First-principles data

Q: What does PBEsol give for Cd₂HgS₃ (space group I4̄m2, tetragonal) (biaxially strained by +1% in the (001) plane)?
A: The length of lattice vector a is 4.186 Å and the unit cell dimension c is 17.22 Å.

Task: estimate the optB86b-vdW result for a 2D sheet of rucklidgeite (PbBi₂Te₄) (1 monolayer).
Answer: ionization potential 5.5 eV

Task: estimate the PBE result for a rutile-type SiO₂(0 0 1) slab (6.7 Å thick film).
Answer: E_vac − E_CBM 4.3 eV
As measured, SiO2 (phase not stated) has an electron affinity of 0.9 eV.

Task: estimate the SevenNet-l3i5+D3(BJ) (machine-learned potential) result for a fluorite-type SrCl₂(1 1 0) slab (space group Fm3̄m, cubic) (17.1 Å thick film).
Answer: surface energy γ 0.4 J m⁻²

Q: What does r²SCAN give for an arsenic-on-antimony substitution (As_Sb) in La₅Sb₃ (space group P6₃/mcm, hexagonal) (1 out of 12)?
A: The density of states within about 0.4 eV of the Fermi energy is 0.930 states/eV per atom.

Q: What does r²SCAN give for ordered TiPt₃Si₃.₅Ge₀.₅ (space group P1, triclinic) (pair in the close arrangement)?
A: The density of states within about 0.4 eV of the Fermi energy is 0.441 states/eV per atom and the pair association energy (negative favors association) is -0.058 eV.

Task: estimate the PBEsol result for a neutral Os vacancy in OsSe2 (space group Pa-3) (24-atom cell) (remark: doubtful).
Answer: density of states within about 0.4 eV of the Fermi energy 0.351 states/eV per atom

Q: What does MACE-MPA-0 (machine-learned potential) give for an ordered Cd₀.₅Hg₀.₅S(112̄0) slab (space group P3m1, trigonal) (6.2 Å thick film)?
A: The surface energy γ is 0.2 J m⁻².

Task: estimate the LDA result for a CaIn₂(112̄0) slab (space group P6₃/mmc, hexagonal) (4.9 Å thick film).
Answer: WF 3.5 eV

Task: estimate the PBEsol result for ordered W₀.₅Mo₀.₅N (space group Imm2, orthorhombic).
Answer: volume per atom 10 A^3/atom

Q: What does HSE06@PBE give for a sheet of Ge2BiSb3Te8 (space group Pm) (1 layer) (remark: doubtful)?
A: The ionization potential is 4.7 eV.

Q: What does r²SCAN give for TiNbO₄ (space group F222, orthorhombic) (remark: doubtful)?
A: The density of states within about 0.4 eV of the Fermi energy is 0.409 states/eV per atom and the spin polarization near EF is 63.71 %.

Q: What does r²SCAN give for FeSi-type RhGe?
A: The volume per atom is 15 A^3/atom.
Experimentally, RhGe (Pnma) has a volume of 15.01 Å³/atom (diffraction).

Q: What does PBE0@PBE give for an Y₂Si₃N₄O₃ melilite(1 0 0) slab (11.4 Å thick film)?
A: The ionization potential is 5.8 eV.

Task: estimate the PBE result for Ba₂Sr₂MoRuO₈ (space group Amm2, orthorhombic).
Answer: E_f -2.3 eV/atom

Task: estimate the SevenNet-l3i5 (machine-learned potential) result for B2 YIn.
Answer: volume per atom 27 A^3/atom
Experimentally, it has a volume of 27.65 Å³/atom (diffraction).

Task: estimate the PBE+D3(BJ) result for a cadmium-on-gallium substitution (Cd_Ga) (next to 1 Ga and 3 Se) in ordered In₀.₅Ga₀.₅S₀.₂₅Se₀.₇₅ (space group P3m1, trigonal) (x_Cd = 12.5%) (remark: doubtful).
Answer: net μ_spin per cell 0.215 Bohr magnetons and maximum local spin moment 0.019 Bohr magnetons

Q: What does r²SCAN give for fcc Pt?
A: The density of states within about 0.4 eV of the Fermi energy is 1.425 states/eV per atom, the polarization-averaged intraband plasma energy is 9.039 eV and the orientation-averaged ρλ product is 3.538 10⁻¹⁶ Ω m².
As measured, it has a plasma energy of 5.15 eV (fcc, optical).

Task: estimate the LDA result for a NiZnSn₂(112̄0) slab (space group P3̄m1, trigonal) (8.3 Å thick film).
Answer: density of states within about 0.2 eV of the Fermi energy 0.495 states/eV per atom

Task: estimate the SevenNet-0 (machine-learned potential) result for a NbPSe(0 0 1) slab (space group Immm, orthorhombic) (12.4 Å thick film).
Answer: surface energy γ 1.2 J m⁻²

Task: estimate the PBEsol result for Mo₃CrN₄ (space group P3̄m1, trigonal).
Answer: length of lattice vector a 2.810 Å, unit cell dimension c 10.96 Å, mass per unit volume 8.769 g cm⁻³, mean distance to the closest neighbouring atom 2.108 Å and shortest interatomic distance d_min 2.057 Å

Task: estimate the PBE result for the (100) surface of Ti2SiGe (space group C2/m) (8.9 Å film).
Answer: WF 3.7 eV

Q: What does HSE06@PBE give for an ordered In₀.₅Ga₀.₅S(1 0 0) slab (space group Pmn2₁, orthorhombic) (9.4 Å thick film)?
A: The ionization potential is 6.3 eV.

Task: estimate the PBE result for a Ni₂InSb(1 0 0) slab (space group Pmn2₁, orthorhombic) (7.6 Å thick film).
Answer: WF 4.4 eV

Task: estimate the PBEsol result for wurtzite AlP (space group P63mc).
Answer: E_f -0.6 eV/atom
Measurements on AlP (F-43m) find a formation enthalpy of -164.5 kJ/mol (298 K, relative to white phosphorus).

Task: estimate the PBEsol result for Sc₂InN₃ (space group Immm, orthorhombic).
Answer: CBM effective mass 0.40 m_e

Task: estimate the PBEsol result for a neutral missing antimony atom (v_Sb) (5-fold site) in LaPd₂Sb₂ (space group P4/nmm, tetragonal) (pure-element reservoirs, 30-atom supercell).
Answer: formation enthalpy 3.0 eV

Task: estimate the r²SCAN result for a 2D sheet of BiSbSTe₂ (remark: doubtful).
Answer: harmonic mean of the directional hole effective masses 0.490 m_e

Q: What does PET-OMat-S (machine-learned potential) give for LuVAs₂Cl₂ (space group Pm, monoclinic) (remark: doubtful: it includes the strain energy of another functional's geometry)?
A: The E_f is -0.9 eV/atom.

Q: What does AM05 give for cubic ZnS?
A: The calculated min. direct gap is 2.015 eV.
As measured, it has a band gap of 3.68 eV (zincblende, 300 K).

Q: What does PBE give for a neutral missing hafnium atom (v_Hf) (site 3 of 3) in Hf₅ZrN₆ (space group P6̄m2, hexagonal) (pure-element reservoirs, 48-atom supercell) (remark: doubtful)?
A: The formation enthalpy is 3.7 eV.

Task: estimate the r²SCAN result for a rocksalt CdO(0 0 1) slab (7.1 Å thick film).
Answer: mean distance to the closest neighbouring atom 2.355 Å, slab thickness d between the centres of the outermost atoms 4.734 Å and shortest interatomic distance d_min 2.347 Å